Calculated properties

compound  symmetry  case  theory  remark  result  measured
ScAuGe  F-43m, no. 216  -  PET-OMat-S (machine-learned potential)  -  V/N 20.7 Å³ per atom  ScAuGe (P63mc): volume 18.34 Å³/atom (diffraction)
AuAg₃  P-6m2, no. 187  -  r2SCAN  -  density of electronic states g(E) within roughly 0.4 eV on either side of the Fermi level 0.255 states/eV per atom  -
Y2ScInN4  C2/m  neutral Cu interstitial, 32-atom cell, from the pure elements  PBEsol  -  formation energy E_f 3.68 eV  -
monteponite (cadmium(II) oxide)  -  (001) facet, 7.0-Å-thick slab  LDA  -  surface energy σ 0.82 J/m^2  CdO (Fm-3m): mean surface energy 0.5 J/m² (rough surface enthalpy from heat of dissolution of powder, heat of solution calorimetry)
MnNbAs₂  -  (10-10) film, film thickness ~9 Å  PBEsol  -  net magnetization 0.85 μ_B/atom  -
W₃Te₂S₄  -  sheet  PET-OMat-S (machine-learned potential)  -  max. Γ phonon freq. (computed cell) 391.2 cm^-1  -
GeSb₂Se₄  R3m, no. 160  sheet, 1-layer  r2SCAN+rVV10  doubtful  VBM depth below vacuum 4.98 eV  -
rhombohedral antimony  -  (0001) facet, 14.7-Å-thick slab  PET-MAD-S 1.6 (machine-learned potential)  -  surface energy σ 0.18 J/m^2  -
HfWO₄  Cmmm, no. 65  (100) facet, 6.8-Å-thick slab  PBEsol  -  E_vac − EF 4.47 eV  -
TaWMo₃  Cm, no. 8  (010) facet, 4.5-Å-thick slab  PET-OMat-S (machine-learned potential)  -  surface energy σ 2.74 J/m^2  -
VN (vanadium mononitride)  F-43m, no. 216  -  r2SCAN+rVV10  -  density of electronic states g(E) within roughly 0.2 eV on either side of the Fermi level 0.915 states/eV per atom; mean magnitude of the group velocity on the Fermi surface 2.566 10⁵ m/s  -
open-framework Si (Si24)  Cmcm  (001) surface, 12.8 Å film, hydrogen-capped  AM05  -  VBM depth below vacuum 4.30 eV  -
Al5GaPAs2Sb3  Pm  -  PET-OMat-S (machine-learned potential)  -  bulk modulus B 57 GPa  -
AgSnTeSe  R3m  -  PBE  -  density of electronic states g(E) within roughly 0.2 eV on either side of the Fermi level 0.303 states/eV per atom; mean magnitude of the group velocity on the Fermi surface 7.846 10⁵ m/s  -
rutile titania  -  -  GLLB-SC  -  calculated bandgap energy 3.74 eV  band gap 3.05 eV (rutile, 298 K)
Cs₄PdPtC₄  P-3m1, no. 164  Cu_{Pd} center, sublattice concentration 1/4  HSE06  doubtful  net μ_spin per cell 1 μB  -
TiVP2Te6  C2  sheet, 1 layer  rVV10  -  ΔHf -0.04 eV/atom  -
MoAsF  R3m, no. 160  -  PBE+D3(BJ)  -  calculated bandgap energy 1.06 eV  -
YZrB₄  Immm, no. 71  -  PBE  -  V/N 11.1 Å³ per atom  -
In2PSb  R3m  -  PW91  doubtful  density of electronic states g(E) within roughly 0.4 eV on either side of the Fermi level 0.060 states/eV per atom  -
ordered Ta₀.₅Nb₀.₅WS₄  P1, no. 1  -  optB88-vdW  doubtful  density of electronic states g(E) within roughly 0.4 eV on either side of the Fermi level 0.412 states/eV per atom  -
half-Heusler NiMnSb  F-43m  (110) surface, 8.4 Å film  PBE  -  density of electronic states g(E) within roughly 0.2 eV on either side of the Fermi level 0.335 states/eV per atom; spin polarisation near the Fermi level 62.72 %; largest atomic spin magnetic moment 3.843 μB  -
CaAsTe3  R-3  sheet, 2 layers  r2SCAN+D4  -  VBM depth below vacuum 5.95 eV  -
rhombohedral bismuth triselenide  R-3m, no. 166  sheet, 1-layer  r2SCAN+D3(BJ)  -  electron band mass 0.13 m_e  -